DFT results

BiLiSe2 (space group R-3m) by GGA-PBEsol → calculated band gap 0.88 eV
HfGeSiO6 (space group P2) by GGA-PBEsol → effective mass of electrons 0.66 m_0
ordered Sc0.4In0.2Al0.4N (space group R-3m) by GGA-PBEsol → volume per atom 10.3 Å³ per atom
ordered Hf0.2Ti0.8N (space group R-3m), +1.5% uniaxial strain along [11-20], other dimensions held by GGA-PBE → mean nearest-neighbor separation 2.148 Å, shortest N–neighbor distance in the first coordination shell 2.133 Å, distance from nitrogen to the furthest atom in its first coordination sphere 2.229 Å
CuSr2S3 (space group P-6) by GGA-PBE → calculated band gap 0.00 eV
face-centered cubic palladium by GGA-PBEsol → volume per atom 14.5 Å³ per atom [observed: volume = 14.71 Å³/atom (diffraction)]
Co7Ti4Si6 (space group Im-3m) by GGA-PBE → N(E) within ~0.4 eV of EF 0.456 states/eV per atom
GaS, sheet, on the lattice of GaSe by HSE06 hybrid DFT → electron affinity (EA) 4.38 eV
boron nitride, 2D slab by LAK → ionization potential 6.05 eV
Mg2HgSeTe2 (space group P3m1), +1.2% biaxial strain in the (0001) plane by GGA-PBEsol → relative change in the (0001) interplanar spacing -1.040 %
ordered Ge0.375Si0.625 (space group P3m1) by revPBE (remark: doubtful: it includes the strain energy of another functional's geometry) → formation enthalpy 0.03 eV/atom
Ni4ZrAs2 (space group P4_2/mnm) by DFT-LDA → N(E) within ~0.4 eV of EF 0.722 states/eV per atom
Hg3S2Se (space group P31m) by DFT-LDA (remark: doubtful: it includes the strain energy of another functional's geometry) → formation enthalpy -0.24 eV/atom
TaWRu2 (space group Pmmm) by PW91 → N(E) within ~0.2 eV of EF 1.098 states/eV per atom, mean magnitude of the group velocity on the Fermi surface 4.119 10⁵ m/s
CaNa2H2Cl2 (space group P4/mmm) by DFT-LDA → hole eff. mass (directional harmonic avg.) 0.967 m_0
double perovskite barium nickel tungstate by r2SCAN meta-GGA → maximum local spin moment 1.701 μB [observed: ordered moment = 2.3 μB (perovskite, for Ni, neutron diffraction)]